DFT results

HSE06@PBE predicts that Tl₂SnF₆ [P3̄m1, trigonal] (lattice parameters set to Cs₂SnF₆ values) has a calculated E_g of 6.10 eV. PBE+U gives Be₂Gd₂O₅ [C2/c, monoclinic] an enthalpy of formation of -3.46 eV/atom. PET-MAD-S 1.6 (machine-learned potential) predicts that LiSbSe2 [R-3m] has a shear modulus (VRH average) of 24.41 GPa, an E_VRH of 60.50 GPa, a single-crystal elastic constant C11 of 79.26 GPa, a single-crystal elastic constant C12 of 22.80 GPa, a single-crystal elastic constant C13 of 21.09 GPa and a single-crystal elastic constant C33 of 62.16 GPa. Experimentally, GaN (P63mc) has a volume of 11.52 Å³/atom (diffraction). r2SCAN meta-GGA predicts that wurtzite gallium nitride has an average volume per atom of 11.4 A^3/atom. GGA-PBE predicts that Cd₂SeTe [P3m1, trigonal] has a single-crystal elastic constant C33 of 67.20 GPa, a single-crystal elastic constant C44 of 11.49 GPa, an isotropic Poisson ratio (VRH) of 0.345, a polycrystalline longitudinal elastic wave velocity v_l of 3.249 km/s, a transverse sound velocity v_t of the polycrystalline aggregate of 1.579 km/s and a Debye temperature (elastic) of 164.7 K. GGA-PBEsol predicts that Ni₃Cu₅ [P2/m, monoclinic] (remark: doubtful: it includes the strain energy of another functional's geometry) has an enthalpy of formation of 0.04 eV/atom. MACE-MPA-0 (machine-learned potential) gives Te (tellurium) [Pm3̄m, cubic] ((110)-plane biaxial strain: -0.75%) an energy difference ΔE with respect to the unstrained lattice of 0.513 meV per atom and a ⟨σ_∥⟩ (tension positive) of -0.337 GPa. In the lab, SiC (P63mc) shows a = 3.08 Å (4H, may contain about 1 at% Al, X-ray diffraction) and a density of 3.21 g/cm³ (4H). GGA-PBE gives 4H-silicon carbide [P6₃mc, hexagonal] an a of 3.094 Å, a c of 10.13 Å, a crystal density of 3.172 g/cm^3, a nearest-neighbor distance averaged over all atoms of 1.894 Å, a shortest Si–neighbor distance in the first coordination shell of 1.893 Å and a longest Si bond length in the first coordination shell of 1.905 Å. rev-vdW-DF2 gives 2H-WSe2 [P63/mmc] (+1.5% biaxial strain in the (0001) plane, other dimensions held) an electron effective mass of 0.53 m0. r2SCAN meta-GGA gives AuHgSn8 [C222] (remark: doubtful) a DOS(E_F) of 0.308 states/eV per atom. HSEsol predicts that a two-dimensional structure of CuF₂ (copper(II) fluoride) (biaxial in-plane strain ε = -1.2%) has an electron affinity of 5.18 eV. mBJ gives AlGe₂TaO₆ [Fm3̄m, cubic] an electron effective mass of 0.33 m0. HSE06@PBE predicts that BAlAsBi [R3m, rhombohedral] (lattice parameters set to BAlAsSb values) has a calculated lowest direct bandgap of 1.216 eV. PET-OMAD-S (machine-learned potential) gives MgScGaO4 [R3m] (+1.6% biaxial strain in the (0001) plane, other dimensions held) an energy difference ΔE with respect to the unstrained lattice of 6.699 meV per atom and a ⟨σ_∥⟩ (tension positive) of 5.740 GPa. revPBE+D3 gives Al₃BP₂As₂ [Pmm2, orthorhombic] a direction-averaged hole mass m_h (harmonic mean) of 0.295 m0. Stillinger-Weber (force field) predicts that Zn2SSe [Cm] has a bulk modulus of 81 GPa. Experiment gives TiN (Fm-3m) a shear modulus of 192 GPa (cubic), a Young's modulus of 450 GPa (298 K), a C12 of 171 GPa (cubic) and a C44 of 163 GPa (cubic). GGA-PBE gives rock-salt TiN [Fm-3m] a mean density of states in a window of roughly ±0.2 eV centred on E_F of 0.426 states/eV per atom, a Fermi velocity averaged over the Fermi surface of 7.005 10⁵ m/s, a shear modulus (VRH average) of 185.1 GPa, an E_VRH of 454.1 GPa, a single-crystal elastic constant C12 of 127.3 GPa and a single-crystal elastic constant C44 of 162.4 GPa. SevenNet-0 (machine-learned potential) predicts that LiIr₆P₄ [P6̄m2, hexagonal] has an average volume per atom of 14.4 A^3/atom. GGA-PBE gives TlAlF₄ (thallium tetrafluoroaluminate) [I4/mcm, tetragonal] a calculated lowest direct bandgap of 4.227 eV. GGA-PBE predicts that Sn5S2SeTe2 [I4mm] has an average volume per atom of 29.7 A^3/atom. revPBE+D3(BJ) predicts that Cd₃PBi [P3m1, trigonal] (under 2 GPa pressure) has an average volume per atom of 23.4 A^3/atom. PW91 gives a two-dimensional structure of PbSiCSn (remark: doubtful) a workfunction of 4.40 eV. GGA-PBEsol predicts that SrCaRu₂O₆ [I4̄2m, tetragonal] (uniaxial [110] strain of +3%, laterally clamped) has a calculated E_g of 0.00 eV. GGA-PBE predicts that HgZn [P6̄m2, hexagonal] has a mean density of states in a window of roughly ±0.2 eV centred on E_F of 0.319 states/eV per atom.